Within LDA (VWN), In3BSb4 [R-3m] (at 6 GPa) is found to have a calculated electronic band gap of 0.00 eV.

Au3Cu2 [P-3m1] was studied in HSE06 (remark: doubtful: it includes the strain energy of another functional's geometry), where its enthalpy of formation equals 0.05 eV per atom.

Mn2Pd5Si [Pbam] was studied in MACE-MPA-0 (machine-learned potential) (remark: not the ground state), where its lowest ω_opt(Γ) (< 0 if imaginary) equals 57.90 1/cm.

Na2Sb2TeSe3 [P1] was studied in PBEsol, where its enthalpy of formation equals -0.56 eV per atom.

Ag3CuAl6 [P3m1] was studied in rMS-RPBEl, where its average DOS within approximately ±0.2 eV of the Fermi level equals 0.277 states/eV per atom.

Within PBEsol, TiAg [I4_1/amd] is found to have a V/N of 16.6 Å3/atom. Experimentally, TiAg (P4/mmm) has a volume of 17.17 Å³/atom (diffraction).

Mn2Co3Al [P-3m1] was studied in MACE-MPA-0 (machine-learned potential), where its V/N equals 11.7 Å3/atom.

Within PBEsol, CoNi5 [P-62m] is found to have an enthalpy of formation of 0.01 eV per atom.

Within PBEsol, RbErS2 [R-3m] (at 2 GPa) is found to have a cell length a of 3.950 angstrom, a cell parameter along the c axis of 22.27 angstrom, a volumetric mass density of 5.246 g/cm^3, a mean NN distance of 2.827 angstrom, a minimum distance from Er to its nearest neighbors of 2.696 angstrom and a d_max from Er to its first coordination shell of 2.696 angstrom. Measurements on RbErS2 (R-3m) at ambient pressure find a = 4.026, c = 22.802 Å (293 K, diffraction).

Sc6CoZn5 [Immm] was studied in PET-OMat-S (machine-learned potential), where its V/N equals 18.2 Å3/atom.

BaLi4GeSi2 [P4/mmm] was studied in PBEsol, where its bulk modulus K equals 31 GPa.

SrCoGaO6 [P312] was studied in PET-OMat-S (machine-learned potential), where its elastic tensor component C44 equals 36.77 GPa, its Poisson's ratio from the Hill-averaged bulk and shear moduli equals 0.343, its longitudinal sound velocity vl (polycrystalline) equals 5.329 km s⁻¹, its isotropic aggregate VS equals 2.605 km s⁻¹ and its elastic Debye temperature θD equals 367.4 K.